PBEsol predicts that a neutral La vacancy (site 1 of 3) in La3YO6 (P3m1) (40-atom cell, from the pure elements) has an E_form of 12.38 eV.
PW91 gives 4H-silver (P6₃/mmc) a mean atomic volume of 18.0 Å^3/atom. Experiment gives it a volume of 18.04 Å³/atom (diffraction).
r²SCAN+D3(BJ) predicts that germanium incorporated on the aluminum sublattice (site 5 of 6) in Al₆As₄PSb (Cm) (substituted fraction x = 1/12) (remark: doubtful: it includes the strain energy of another functional's geometry) has a ΔE_sub of 1.78 eV.
PBE predicts that a (0001) slab of quartz (silica) (P3₂21) (5.5-Å-thick slab) has a surface energy σ of 2.16 J/m². Experiment gives SiO2 (quartz, P3121) a mean surface energy of 0.78 J/m² (powder).
PBE gives a (100) slab of YAg₂ (I4/mmm) (7.3-Å-thick slab) a vacuum work function of 3.39 eV.
r²SCAN+D3(BJ) predicts that a neutral native cesium interstitial in cesium tin(IV) iodide double perovskite (relative to the pure elements, supercell of 36 atoms) (remark: doubtful: it includes the strain energy of another functional's geometry) has an E_form of -2.12 eV.
PBEsol gives a (110) slab of RuCoAl₂ (Fm-3m) (4.1-Å-thick slab) a surface energy σ of 2.57 J/m².
PBE predicts that a (010) slab of fergusonite yttrium niobate (10.9-Å-thick slab) has an electron affinity (EA) of 3.44 eV.